First-principles data

Within DFT (r2SCAN), the Ni2MgO4 (110) surface (#88) (top layer half a plane of Mg, then O) is found to have an outer atoms move out from slab middle (Mg) of -0.72 Å. A statistically disordered mixed crystal of Bi0.429Sb3.571GeTe7 (#164) was studied in hybrid DFT (HSE06), where its gaps to the conduction edge at other points (L) equals 0.74 eV, its gaps to the conduction edge at other points (near k = (0.34, 0, 0.32)) equals 0.81 eV and its gaps to the conduction edge at other points (near k = (0, 0.15, 0.13)) equals 0.95 eV. Within r2SCAN with HSE06 band edges, interstitial H in BaHf(PO4)2 (C2/m) (remark: further charges may be stable) is found to have a transition level above valence band (+1/-1) of 4.45 eV and a transition level below conduction band (+1/-1) of 2.37 eV. Within hybrid DFT (HSE06), the MgBa3GeN4 (011) surface (#52) (top layer Ba, then MgN2, from the bulk band edges) is found to have an ionization potential of 2.65 eV. the MnMg2SrN4 (100) surface (#31) (top layer half a plane of N, then Mg) was studied in DFT (r2SCAN), where its work function equals 3.31 eV. A missing S atom in InAgTeS (#9) was studied in DD-RSH-CAM, where its transition level above valence band (+2/0) equals 0.35 eV, its transition level below conduction band (+2/0) equals 1.08 eV, its transition level above valence band (0/-1) equals 1.26 eV and its transition level below conduction band (0/-1) equals 0.18 eV. Within r2SCAN with HSE06 band edges, Y vacancy in Sr2YSbO6 (P21/c) is found to have a zero phonon line (electron capture at charge -2) of 3.97 eV, a relaxation energy (electron capture at charge -2) of 1.35 eV, a mean phonon energy (electron capture at charge -2) of 49 meV, a lower bound on the Huang Rhys factor (electron capture at charge -2) of 27.4, a classical barrier to nonradiative capture (electron capture at charge -2) of 1.27 eV and an emission peak if radiative (electron capture at charge -2) of 2.62 eV. Within hybrid DFT (HSE06), Ge on Ga's site next to P on N's site in wurtzite GaN (P63mc) is found to have a net spin moment (charge +1) of 0 μB. A statistically disordered mixed crystal of V0.5Ni0.5B (#63) was studied in DFT (r2SCAN), where its volume equals 8.6 Å³ per atom. A Ge substitutional on As in MgAs4 (#92) (site 8b at 0.07 0.68 0.8) was studied in DD-RSH-CAM, where its transition level above valence band (0/-1) equals 0.07 eV and its transition level below conduction band (0/-1) equals 1.40 eV. Within DFT (r2SCAN), the (101) surface of Ba122 (BaFe2As2) (#139) (top layer half a plane of Ba, then Fe) is found to have a tensile surface stress averaged over directions of 0.0 N/m. the Al2Zn2Sm (112) surface (#139) (top layer Zn, then SmAl2) was studied in DFT (r2SCAN), where its surface energy equals 1.28 J/m². Within r2SCAN+rVV10 with HSE06 band edges, Te vacancy in Ca3SnTe4 (P4/mmm) (site 1d at 0.5 0.5 0.5) is found to have an emission width at 300 K (hole capture at charge -1) of 0.33 eV. Within r2SCAN with HSE06 band edges, a missing B atom in KZn2BO3Cl2 (#155) (in the growth that favours it most) is found to have a formation energy with Fermi level in mid gap of 4.69 eV. Within DFT (r2SCAN), ScCuS2 (#156) is found to have a theoretical least direct gap of 1.74 eV. In the lab, ScCuS2 (P3m1) shows a smallest direct gap of 2.3 eV (optical absorption). the SnTiS3 (001) surface (#62) (top layer S, then Sn) was studied in r2SCAN+rVV10, where its tensile surface stress averaged over directions equals 0.2 N/m. Within r2SCAN+rVV10, the (001) surface of C2H4LiO5P (P21/c) (ending in H over LiO) is found to have a surface energy of 0.46 J/m². Within r2SCAN with HSE06 band edges, Sr vacancy in SrSiO3 (Pm-3m) (in the growth that favours it most) is found to have a formation energy with Fermi level in mid gap of 0.26 eV. A P substitutional on Si in Ga2SrSi2O8 (#14) (site 4e at 0.45 0.7 0.06, in the growth that favours it most) was studied in r2SCAN with HSE06 band edges (remark: further charges may be stable), where its formation energy with Fermi level at valence band top (charge +1) equals -3.44 eV, its formation energy with Fermi level at valence band top (charge 0) equals 1.62 eV and its formation energy with Fermi level at valence band top (charge -1) equals 7.70 eV. Within hybrid DFT (HSE06), the Y-Ge pair (Y_La–Ge_La) in hexagonal lanthana (#164) (remark: the host may rearrange around Ge_La–Y_La(-3)) is found to have a metastable transition level above valence band (-2/-3) of 4.11 eV and a metastable transition level below conduction band (-2/-3) of 1.20 eV. The (0001) surface of Cr2AlC MAX phase (P63/mmc) (ending in Al over Cr and, on the other side, ending in Cr over C) was studied in DFT (r2SCAN), where its mean surface energy equals 2.44 J/m² and its mean tensile surface stress averaged over directions equals 0.6 N/m. A P substitutional on Si in CdCuAgSiSe4 (#82) was studied in r2SCAN with HSE06 band edges, where its zero phonon line (hole capture at charge 0) equals 1.13 eV, its relaxation energy (hole capture at charge 0) equals 0.27 eV, its mean phonon energy (hole capture at charge 0) equals 20 meV, its lower bound on the Huang Rhys factor (hole capture at charge 0) equals 13.8, its classical barrier to nonradiative capture (hole capture at charge 0) equals 0.68 eV and its emission peak if radiative (hole capture at charge 0) equals 0.86 eV. The vacancy-Li pair (v_Ga–Li_Zn) in IGZO (InGaZnO4) (#10) (an ordered alloy) was studied in PBE0 (remark: the host may rearrange around Li_Zn–v_Ga(-1); Li_Zn–v_Ga can rearrange into a lower defect; the host may rearrange around v_Ga(0); v_Ga can rearrange into a lower defect), where its binding energy (positive if they attract) (Li_Zn(-1) + v_Ga(0) → Li_Zn–v_Ga(-1)) equals 0.49 eV. Within r2SCAN with HSE06 band edges, an O substitutional on N in Ba2BN2F (#62) (site 4c at 0.31 0.25 0.74) is found to have a unpaired electrons (charge +1) of 0.00, a unpaired electrons (charge 0) of 1 and a unpaired electrons (charge -1) of 0.00. Within hybrid DFT (HSE06), a N substitutional on O in ordered Hf0.5Ti0.5O2 (#2) (site 2i at 0.22 0.08 0.88) (remark: further charges may be stable) is found to have a zero phonon line (electron capture at charge 0) of 2.78 eV, a relaxation energy (electron capture at charge 0) of 1.27 eV, a mean phonon energy (electron capture at charge 0) of 61 meV, a lower bound on the Huang Rhys factor (electron capture at charge 0) of 20.8, a classical barrier to nonradiative capture (electron capture at charge 0) of 0.45 eV and an emission peak if radiative (electron capture at charge 0) of 1.51 eV. Within hybrid DFT (HSE06), an interstitial Ru atom in monoclinic zirconium dioxide (#14) (remark: further charges may be stable) is found to have a transition level above valence band (+1/0) of 3.77 eV, a transition level below conduction band (+1/0) of 1.49 eV, a transition level above valence band (0/-2) of 4.64 eV and a transition level below conduction band (0/-2) of 0.61 eV. A missing N atom in ordered Ga0.5Al0.5N (#156) (site 1b at 1/3 2/3 0.87, in the growth that favours it most) was studied in r2SCAN with HSE06 band edges, where its formation energy with Fermi level in mid gap equals 1.79 eV. hexagonal gallium telluride was studied in r2SCAN+rVV10, where its formation energy equals -0.41 eV per atom. Measurements on GaTe (C2/m) find a formation enthalpy of -78.8 kJ/mol (298 K, calorimetry). Within r2SCAN with HSE06 band edges, a Te substitutional on As in RhSbAs (#14) (in the growth that favours it most) (remark: further charges may be stable) is found to have a formation energy with Fermi level in mid gap of 0.42 eV. V2Gd2O7 (#227) was studied in DFT (r2SCAN), where its nearest neighbours (V–O) equals 1.95 Å and its nearest neighbours (Gd–O) equals 2.18 Å. Within DFT (r2SCAN), the Pd4Se (102) surface (#114) (top layer Pd, then Se) is found to have a tensile surface stress averaged over directions of 1.5 N/m. The (001) surface of Ba2Cu3AuSb4 (P-4m2) (ending in Cu over 2 Sb) was studied in DFT (r2SCAN), where its work function equals 4.33 eV.